Compound & Symmetry & System & measured & Theory & Remark & Result \\
\hline
polar Pca2₁ phase of ZrO₂ with 3.12 cat.% Mg and compensating vacancies on 1.56% of O sites & - & (001) film at 0% biaxial strain, one quasi-random Zr31MgO63 cell, lowest unconstrained path found for polarization reversal in 32 formula units & - & r2SCAN+rVV10 & not checked against measurements; the path passes a structure below both polar states & polarisation switching barrier 29.9 meV per formula unit \\
gaseous Si(NEt2)2 & - & name: bis(diethylamido)silicon & - & binary-encounter-Bethe (BEB) theory on Hartree-Fock orbitals with an ωB97M-V threshold & not checked against measurements & total electron-impact ionization cross section at 50 eV 27.2 Å²; total electron-impact ionization cross section at 70 eV 28.8 Å²; total electron-impact ionization cross section at 100 eV 28.0 Å²; total electron-impact ionization cross section at 200 eV 22.1 Å²; total electron-impact ionization cross section at 500 eV 12.9 Å²; total electron-impact ionization cross section at 1000 eV 7.78 Å² \\
α-Al₂O₃ & R-3c & - & a = 4.758, c = 12.99 Å (298 K, diffraction) & PBEsol & - & unit-cell edge length a 4.773 angstrom; unit-cell parameter c 13.008 angstrom \\
the gas-phase dissociative ionization e⁻ + NOI → NO⁺ + I + 2 e⁻ & - & - & - & CCSD(T)//ωB97X-D3(BJ) & not checked against measurements & thermodynamic threshold energy at 0 K 9.81 eV \\
amorphous SiO2 with 4.1 OH per nm² & - & reaction [C2H3O2]* + Ru(EtCp)2 → EtCp* + [C2H3O2]Ru(EtCp) (Ru(EtCp)2 = bis(ethylcyclopentadienyl)ruthenium) at a full inhibitor layer of acetic acid (bound by AcOH + OH* → C2H3O2* + H2O; 3.4 per nm²), less one molecule per cell,, 1.45 nm² cell & - & r2SCAN+rVV10 & not checked against measurements; from a constrained structure, not a true saddle; one patch of a glass that a learned potential made; the slab has a lower form & apparent activation energy relative to the separated reactants 2.18 eV; activation energy from the adsorbed state 2.93 eV \\
Σ3(22-1)/(001)[1-10] asymmetric tilt boundary of body-centered cubic tantalum & - & - & - & r2SCAN & not checked against measurements & work of decohesion to relaxed, pristine free surfaces 4.63 J/m²; work of separation of the perfect crystal along the grain boundary planes 5.54 J/m² \\
amorphous WO₃ with 4.1 OH/nm² (model of the native oxide on W) & - & reaction O-H* + RuCpEt(CO)2 → O-Ru(C5H5)(CO)2* + C2H6 (RuCpEt(CO)2 = dicarbonyl(cyclopentadienyl)(ethyl)ruthenium), 1.46 nm² cell & - & rev-vdW-DF2//r2SCAN+rVV10 & r2SCAN+rVV10 missed its lab check on barriers; a lower path may exist; one patch of a glass that a learned potential made & activation energy from the adsorbed state 0.70 eV; apparent activation energy relative to the separated reactants 0.05 eV \\
Si dangling bond (backed by three N) with added S near the interface of SiO2 on Si3N4 & - & 2.0 Å into the amorphous Si3N4 from interface 1 & - & r2SCAN & one site in one model; the glass itself may hold the carrier; a lower structure may be missing; the same calculation in HSE06 missed its lab check & thermodynamic charge-state transition energy (0/-1) measured from the valence band top of amorphous Si₃N₄ 0.87 eV \\
substitution equilibrium [Mo(H₂O)₆]³⁺ + F⁻ ⇄ [MoF(H₂O)₅]²⁺ + H₂O in aqueous medium & - & - & - & r2SCAN-D4/SMD//B3LYP-D4 with 12 explicit outer waters & the same calculation in ωB97M-V/SMD missed its lab check; the method's mean absolute error on like measurements is 1.9 log units & decadic logarithm of the complexation constant at 25 °C 4.4 \\
polar Pca2₁ phase of ZrO₂ with 9.38 cat.% Mg and compensating vacancies on 4.69% of O sites & - & stress-free, one quasi-random Zr29Mg3O61 cell, uniform polarization reversal with oxygen crossing the cation planes, through Pbcm & - & HSE06 on r2SCAN+rVV10 geometries & not checked against measurements; a more distorted form of the stress-free polar phase is lower & polarisation switching barrier 166.1 meV per formula unit \\
Mo(110) (clean surface) & - & C atom (in C2H6N; bonded to 3 H and N; one of 2 alike) of the adsorbed product of the step Ta(NMe2)5 → Ta(NMe2)4* + NMe2*, coverage 0.89 per nm² & - & RPBE ΔSCF on r2SCAN+rVV10 geometries & its lab check passed, but had no case like this; the product may have lower forms & C 1s core-level binding energy relative to E_F (calibrated against one experimental peak) 285.58 eV \\
unsupported 6-cation-layer (001) slab cleaved from ferroelectric o-ZrO₂ (Pca21) & - & polar axis c, 1×2 cell, with 3 × (OH⁻ added on the positive face and H⁺ added on the negative face) per 53 Å² cell & - & r2SCAN+rVV10 & not checked against measurements & mean d(M–O_2c) at the P⁻ surface 2.00 angstrom; average Bader charge of O bonded to 2 cations at the negative polar face -1.27 e; mean d(M–O_3c) at the P⁻ surface 2.16 angstrom; average Bader charge of O bonded to 3 cations at the negative polar face -1.33 e; mean d(M–O_4c) at the P⁻ surface 2.19 angstrom; average Bader charge of O bonded to 4 cations at the negative polar face -1.35 e \\